Computed values

With PBEsol, we obtain for the (0001) surface plane of gray antimony (Sb) (3.7 Å film) a surface formation energy of 0.26 J/m^2.
With PBE, we obtain for the (010) surface plane of monoclinic In5AlAs6 (No. 8) (6.4 Å film) an electron affinity χ of 4.47 eV.
Calculations on rhombohedral Al2GaLuO6 (No. 146) with PW91 yield a computed band gap Eg of 4.49 eV.
With r2SCAN+D3(BJ), we obtain for the (0001) surface plane of rhombohedral boron subphosphide (No. 166) (7.9 Å film) an electron affinity χ of 4.26 eV.
With r²SCAN, we obtain for tetragonal TlLi3Te2Se (No. 123) a DOS near EF (about ±0.4 eV) of 0.305 states/eV per atom.
Calculations on the (11-20) surface of SnGe2SeTe2 (P3m1) (8.4 Å film) with PBE yield a computed minimum direct band gap of 0.862 eV.
Calculations on orthorhombic Ta3W3B2P2 (No. 38) with PBEsol yield a mass per unit volume of 14.85 g/cm3, an average nearest-neighbour interatomic distance of 2.322 angstrom, a lattice parameter along the a axis of 3.244 angstrom, a length of lattice vector b of 9.445 angstrom, a cell parameter along the c axis of 8.601 angstrom and an avg. distance from Ta to its 4 NNs of 2.423 angstrom.
Calculations on the As_{Se} defect (site 4 of 4) in hexagonal Mo2WNbSe8 (No. 187) (1 in 24) with LDA (remark: doubtful: it includes the strain energy of another functional's geometry) yield a ΔE_sub of 1.51 eV.
Calculations on ScIn2GaO6 (R3) with WC yield an average volume per atom of 11.9 Å^3/atom.
With PBE, we obtain for the (001) surface plane of beta-GaInO3 (5.9 Å film) an electron affinity χ of 5.91 eV.
Experiment gives LiNbO3 (R3c) a volume of 10.62 Å³/atom (293 K, diffraction). Calculations on monoclinic lithium niobate (No. 12) with revPBE yield an average volume per atom of 13.0 Å^3/atom.
Calculations on a sheet of AlOCl (Pmmn) (1 layer) with r²SCAN yield an electron affinity χ of 1.26 eV.
With AM05, we obtain for the Mn_{In} defect in cubic indium nitride (No. 216) (1 in 16) a total spin moment per cell of 0.002 μB and a largest on-site spin moment of 0.001 μB.
With PET-OMAD-S+D3(BJ) (machine-learned potential), we obtain for monoclinic ordered InTe0.25Se0.25S0.5 (No. 8) an isotropic shear modulus μ (Hill approximation) of 15.65 GPa, a Hill-averaged Young's modulus of 40.25 GPa and a polycrystalline Poisson's ratio ν (Hill average) of 0.286.
With PBEsol, we obtain for a (001) film of PdAl (about 7 Å thick, with Ge for the outermost Al) a computed band gap Eg of 0.00 eV.
With PBEsol, we obtain for the neutral B_{P} defect (site 1 of 2) in trigonal AlB2As2P (No. 156) (48-atom cell, from the pure elements) a formation energy E_f of 2.21 eV.
Calculations on the (11-20) surface plane of trigonal ordered Mg0.25Zn0.75O (No. 156) (8.2 Å film) with PBE+D3 (remark: doubtful: it includes the strain energy of another functional's geometry) yield a surface formation energy of 1.33 J/m^2.
Calculations on the (11-20) surface plane of rhombohedral SnCSi6 (No. 160) (3.7 Å film) with LDA yield an E_vac − E_VBM of 4.81 eV.
Calculations on trigonal TiZr3Hf2N6 (No. 156) with LDA yield a DOS near EF (about ±0.4 eV) of 0.336 states/eV per atom.
With PBE, we obtain for the (10-10) surface plane of rhombohedral MnCo (No. 166) (4.2 Å film) (remark: doubtful) a workfunction of 4.28 eV.
Calculations on the (010) surface of Li2Ga (Cmcm) (18.7 Å film) with SCAN yield a DOS near EF (about ±0.2 eV) of 0.348 states/eV per atom.
With r²SCAN, we obtain for Cr substituting for Mo in a sheet of WMoO4 (1 in 6) (remark: doubtful) an electron affinity χ of 5.88 eV.
With PBE0@PBE, we obtain for tetragonal barium peroxide a computed maximum bandgap in the neighbourhood of the Fermi energy of 4.745 eV and a computed HOMO-LUMO gap of 4.745 eV.
With r²SCAN, we obtain for the (11-20) surface of Ga2NAs (R3m) (5.4 Å film) a computed band gap Eg of 0.61 eV.